DFT results

At the PET-OMat-S (machine-learned potential) level, Mg$_2$CdZnO$_4$ (P$\bar{4}$m2) (at 8 GPa) shows an average κ$_L$ at room temperature of 17.82 W m⁻¹ K⁻¹, a κ$_L$ (⊥ c, 300 K) of 23.01 W m⁻¹ K⁻¹, a κ$_{ph}$ ∥ c at room temperature of 7.442 W m⁻¹ K⁻¹ and a mean κ$_{lat}$ of the monoisotopic crystal at room temperature of 18.89 W m⁻¹ K⁻¹.
According to PET-OMAD-S (machine-learned potential), Sc$_4$GaN$_5$ (Immm) (remark: doubtful) has an average κ$_L$ at room temperature of 7.024 W m⁻¹ K⁻¹ and a mean κ$_{lat}$ of the monoisotopic crystal at room temperature of 7.035 W m⁻¹ K⁻¹.
According to r²SCAN, GaN (P4$_2$/mnm) has an average κ$_L$ at room temperature of 151.0 W m⁻¹ K⁻¹, a κ$_L$ (⊥ c, 300 K) of 135.3 W m⁻¹ K⁻¹, a κ$_{ph}$ ∥ c at room temperature of 182.3 W m⁻¹ K⁻¹ and a mean κ$_{lat}$ of the monoisotopic crystal at room temperature of 163.4 W m⁻¹ K⁻¹. In experiments on GaN (P63mc), the thermal conductivity is 230 W/(m K) (295 K) and the thermal conductivity is 2 W/(cm K) (single crystal, 1e+18 carriers per cm³, in the basal plane, 298 K, n-type, laser flash). In experiments on GaN (wurtzite, P63mc), the thermal conductivity is 225 W/(m K) (along c, low defect density, natural isotopes).
According to r²SCAN, ZnCN$_2$ (R$\bar{3}$m) (remark: doubtful: two programs disagree under PBEsol) has an average κ$_L$ at room temperature of 5.265 W m⁻¹ K⁻¹, a κ$_L$ (⊥ c, 300 K) of 4.256 W m⁻¹ K⁻¹, a κ$_{ph}$ ∥ c at room temperature of 7.283 W m⁻¹ K⁻¹ and a mean κ$_{lat}$ of the monoisotopic crystal at room temperature of 5.299 W m⁻¹ K⁻¹.
According to r²SCAN, LiSrN (P4$_2$/mmc) has an average κ$_L$ at room temperature of 12.27 W m⁻¹ K⁻¹, a κ$_L$ (⊥ c, 300 K) of 14.43 W m⁻¹ K⁻¹, a κ$_{ph}$ ∥ c at room temperature of 7.954 W m⁻¹ K⁻¹ and a mean κ$_{lat}$ of the monoisotopic crystal at room temperature of 12.48 W m⁻¹ K⁻¹.
At the PET-MAD-S 1.6 (machine-learned potential) level, AlSb (F$\bar{4}$3m) shows an average κ$_L$ at room temperature of 47.67 W m⁻¹ K⁻¹ and a mean κ$_{lat}$ of the monoisotopic crystal at room temperature of 49.02 W m⁻¹ K⁻¹. In the lab, AlSb (F-43m) shows a thermal conductivity of 60 W/(m K) (298 K, undoped).
According to r²SCAN, TiSiO$_4$ (P2/c) (remark: doubtful) has an average κ$_L$ at room temperature of 10.69 W m⁻¹ K⁻¹ and a mean κ$_{lat}$ of the monoisotopic crystal at room temperature of 10.75 W m⁻¹ K⁻¹.
According to PET-MAD-S 1.6 (machine-learned potential), SnGe6Si (P3m1) has an average κ$_L$ at room temperature of 26.11 W m⁻¹ K⁻¹, a κ$_L$ (⊥ c, 300 K) of 29.71 W m⁻¹ K⁻¹, a κ$_{ph}$ ∥ c at room temperature of 18.91 W m⁻¹ K⁻¹ and a mean κ$_{lat}$ of the monoisotopic crystal at room temperature of 28.89 W m⁻¹ K⁻¹.
At the PET-OMAD-S (machine-learned potential) level, In$_5$Al$_3$P$_5$As$_3$ (P3m1) shows an average κ$_L$ at room temperature of 16.48 W m⁻¹ K⁻¹, a κ$_L$ (⊥ c, 300 K) of 19.68 W m⁻¹ K⁻¹, a κ$_{ph}$ ∥ c at room temperature of 10.07 W m⁻¹ K⁻¹ and a mean κ$_{lat}$ of the monoisotopic crystal at room temperature of 16.51 W m⁻¹ K⁻¹.
At the PET-MAD-S 1.6 (machine-learned potential) level, Mg$_2$ZnO$_3$ (Immm) shows an average κ$_L$ at room temperature of 15.26 W m⁻¹ K⁻¹ and a mean κ$_{lat}$ of the monoisotopic crystal at room temperature of 15.62 W m⁻¹ K⁻¹.
According to r²SCAN, Cd2ZnSe3 (I-4m2) (at 1.5 GPa) has an average κ$_L$ at room temperature of 4.929 W m⁻¹ K⁻¹, a κ$_L$ (⊥ c, 300 K) of 5.472 W m⁻¹ K⁻¹ and a mean κ$_{lat}$ of the monoisotopic crystal at room temperature of 5.032 W m⁻¹ K⁻¹. In the lab, Cd2ZnSe3 (alloy, P63mc) at ambient pressure shows a thermal conductivity of 2.449 W/(m K) (295 K, photopyroelectric diffusivity and effusivity).
At the r²SCAN level, sphalerite ZnTe (remark: doubtful) shows an average κ$_L$ at room temperature of 19.87 W m⁻¹ K⁻¹ and a mean κ$_{lat}$ of the monoisotopic crystal at room temperature of 20.81 W m⁻¹ K⁻¹. Experiment gives it a thermal conductivity of 18 W/(m K) (300 K).
At the PET-OMAD-S (machine-learned potential) level, CuPt-ordered GaAlAs$_2$ (R3m) shows an average κ$_L$ at room temperature of 31.19 W m⁻¹ K⁻¹, a κ$_L$ (⊥ c, 300 K) of 32.27 W m⁻¹ K⁻¹, a κ$_{ph}$ ∥ c at room temperature of 29.01 W m⁻¹ K⁻¹ and a mean κ$_{lat}$ of the monoisotopic crystal at room temperature of 31.56 W m⁻¹ K⁻¹. As measured, Al0.5Ga0.5As (alloy, F-43m) has a thermal conductivity of 11 W/(m K) (alloy).
At the r²SCAN level, Na$_4$ZnSb$_2$ (R$\bar{3}$m) shows an average κ$_L$ at room temperature of 1.565 W m⁻¹ K⁻¹, a κ$_L$ (⊥ c, 300 K) of 1.635 W m⁻¹ K⁻¹, a κ$_{ph}$ ∥ c at room temperature of 1.424 W m⁻¹ K⁻¹ and a mean κ$_{lat}$ of the monoisotopic crystal at room temperature of 1.568 W m⁻¹ K⁻¹.
At the r²SCAN level, CdHgS$_2$ (P$\bar{4}$m2) (remark: doubtful: two programs disagree under PBEsol) shows an average κ$_L$ at room temperature of 1.515 W m⁻¹ K⁻¹, a κ$_L$ (⊥ c, 300 K) of 1.719 W m⁻¹ K⁻¹ and a mean κ$_{lat}$ of the monoisotopic crystal at room temperature of 1.531 W m⁻¹ K⁻¹.
According to r²SCAN, MgCN$_2$ (R$\bar{3}$m) (remark: doubtful: two programs disagree under PBEsol) has an average κ$_L$ at room temperature of 28.08 W m⁻¹ K⁻¹ and a mean κ$_{lat}$ of the monoisotopic crystal at room temperature of 29.18 W m⁻¹ K⁻¹.
At the PET-OMat-S (machine-learned potential) level, zinc-blende BeS (F$\bar{4}$3m) (-1.5% biaxial strain in the (111) plane) shows an average κ$_L$ at room temperature of 190.6 W m⁻¹ K⁻¹, a κ$_L$ (⊥ c, 300 K) of 190.8 W m⁻¹ K⁻¹, a κ$_{ph}$ ∥ c at room temperature of 190.3 W m⁻¹ K⁻¹ and a mean κ$_{lat}$ of the monoisotopic crystal at room temperature of 208.9 W m⁻¹ K⁻¹.
According to r²SCAN, CdAs2 (I4122) has an average κ$_L$ at room temperature of 3.523 W m⁻¹ K⁻¹, a κ$_L$ (⊥ c, 300 K) of 2.715 W m⁻¹ K⁻¹, a κ$_{ph}$ ∥ c at room temperature of 5.137 W m⁻¹ K⁻¹ and a mean κ$_{lat}$ of the monoisotopic crystal at room temperature of 3.548 W m⁻¹ K⁻¹.
According to r²SCAN, delafossite InCuO$_2$ has an average κ$_L$ at room temperature of 32.66 W m⁻¹ K⁻¹, a κ$_L$ (⊥ c, 300 K) of 29.06 W m⁻¹ K⁻¹, a κ$_{ph}$ ∥ c at room temperature of 39.87 W m⁻¹ K⁻¹ and a mean κ$_{lat}$ of the monoisotopic crystal at room temperature of 33.57 W m⁻¹ K⁻¹.
According to PET-OMAD-S (machine-learned potential), CaZnO$_2$ (Pnma) has an average κ$_L$ at room temperature of 2.640 W m⁻¹ K⁻¹ and a mean κ$_{lat}$ of the monoisotopic crystal at room temperature of 2.663 W m⁻¹ K⁻¹.
According to PET-OMAD-S (machine-learned potential), Ga6P5As (P-4m2) has an average κ$_L$ at room temperature of 36.16 W m⁻¹ K⁻¹, a κ$_L$ (⊥ c, 300 K) of 39.62 W m⁻¹ K⁻¹, a κ$_{ph}$ ∥ c at room temperature of 29.25 W m⁻¹ K⁻¹ and a mean κ$_{lat}$ of the monoisotopic crystal at room temperature of 37.47 W m⁻¹ K⁻¹.
According to r²SCAN, wurtzite CdSe has an average κ$_L$ at room temperature of 8.016 W m⁻¹ K⁻¹, a κ$_L$ (⊥ c, 300 K) of 7.767 W m⁻¹ K⁻¹, a κ$_{ph}$ ∥ c at room temperature of 8.514 W m⁻¹ K⁻¹ and a mean κ$_{lat}$ of the monoisotopic crystal at room temperature of 8.221 W m⁻¹ K⁻¹. Experiment gives CdSe (P63mc) a thermal conductivity of 4.53 W/(m K) (295 K), a thermal conductivity of 6.2 W/(m K) (hexagonal, point group 6mm, single crystal, in the basal plane, 293 K) and a thermal conductivity of 6.9 W/(m K) (hexagonal, single crystal, along c).
At the PET-OMat-S (machine-learned potential) level, alpha-Li$_2$O (-1.5% biaxial strain in the (110) plane) shows an average κ$_L$ at room temperature of 22.20 W m⁻¹ K⁻¹ and a mean κ$_{lat}$ of the monoisotopic crystal at room temperature of 23.03 W m⁻¹ K⁻¹.
At the PET-OMAD-S (machine-learned potential) level, SnSi$_3$ (P$\bar{3}$m1) (+4.5% uniaxial strain along [0001]) shows an average κ$_L$ at room temperature of 33.39 W m⁻¹ K⁻¹, a κ$_L$ (⊥ c, 300 K) of 39.72 W m⁻¹ K⁻¹, a κ$_{ph}$ ∥ c at room temperature of 20.74 W m⁻¹ K⁻¹ and a mean κ$_{lat}$ of the monoisotopic crystal at room temperature of 37.23 W m⁻¹ K⁻¹.
According to PET-MAD-S 1.6 (machine-learned potential), In$_2$Al$_2$AsP$_3$ (R3m) has an average κ$_L$ at room temperature of 23.71 W m⁻¹ K⁻¹, a κ$_L$ (⊥ c, 300 K) of 29.34 W m⁻¹ K⁻¹, a κ$_{ph}$ ∥ c at room temperature of 12.45 W m⁻¹ K⁻¹ and a mean κ$_{lat}$ of the monoisotopic crystal at room temperature of 23.77 W m⁻¹ K⁻¹.
According to PET-OMAD-S (machine-learned potential), Al$_3$P$_2$As (P3m1) (-0.75% uniaxial strain along [1-100]) has an average κ$_L$ at room temperature of 42.84 W m⁻¹ K⁻¹, a κ$_L$ (⊥ c, 300 K) of 49.07 W m⁻¹ K⁻¹, a κ$_{ph}$ ∥ c at room temperature of 30.38 W m⁻¹ K⁻¹ and a mean κ$_{lat}$ of the monoisotopic crystal at room temperature of 42.84 W m⁻¹ K⁻¹.
At the PET-MAD-S 1.6 (machine-learned potential) level, MgHfN$_2$ (Pnma) shows an average κ$_L$ at room temperature of 23.59 W m⁻¹ K⁻¹ and a mean κ$_{lat}$ of the monoisotopic crystal at room temperature of 23.96 W m⁻¹ K⁻¹.
At the r²SCAN level, Mg2ZnN2 (I4/mmm) (+1% uniaxial strain along [100]) shows an average κ$_L$ at room temperature of 16.74 W m⁻¹ K⁻¹, a κ$_L$ (⊥ c, 300 K) of 14.63 W m⁻¹ K⁻¹, a κ$_{ph}$ ∥ c at room temperature of 20.98 W m⁻¹ K⁻¹ and a mean κ$_{lat}$ of the monoisotopic crystal at room temperature of 17.80 W m⁻¹ K⁻¹.
At the PET-MAD-S 1.6 (machine-learned potential) level, Cd$_3$HgTe$_4$ (R3m) shows an average κ$_L$ at room temperature of 1.611 W m⁻¹ K⁻¹, a κ$_L$ (⊥ c, 300 K) of 1.848 W m⁻¹ K⁻¹, a κ$_{ph}$ ∥ c at room temperature of 1.137 W m⁻¹ K⁻¹ and a mean κ$_{lat}$ of the monoisotopic crystal at room temperature of 1.623 W m⁻¹ K⁻¹.
At the PET-OMAD-S (machine-learned potential) level, Al$_4$CN$_2$O (I$\bar{4}$2m) (at 12 GPa) shows an average κ$_L$ at room temperature of 129.4 W m⁻¹ K⁻¹, a κ$_L$ (⊥ c, 300 K) of 132.0 W m⁻¹ K⁻¹, a κ$_{ph}$ ∥ c at room temperature of 124.4 W m⁻¹ K⁻¹ and a mean κ$_{lat}$ of the monoisotopic crystal at room temperature of 129.7 W m⁻¹ K⁻¹.
According to PET-MAD-S 1.6 (machine-learned potential), InGaAl2N4 (P3m1) has an average κ$_L$ at room temperature of 84.12 W m⁻¹ K⁻¹, a κ$_L$ (⊥ c, 300 K) of 103.7 W m⁻¹ K⁻¹, a κ$_{ph}$ ∥ c at room temperature of 45.04 W m⁻¹ K⁻¹ and a mean κ$_{lat}$ of the monoisotopic crystal at room temperature of 87.50 W m⁻¹ K⁻¹.
At the r²SCAN level, LiCdP (R$\bar{3}$m) shows an average κ$_L$ at room temperature of 2.940 W m⁻¹ K⁻¹, a κ$_L$ (⊥ c, 300 K) of 3.348 W m⁻¹ K⁻¹, a κ$_{ph}$ ∥ c at room temperature of 2.123 W m⁻¹ K⁻¹ and a mean κ$_{lat}$ of the monoisotopic crystal at room temperature of 2.987 W m⁻¹ K⁻¹.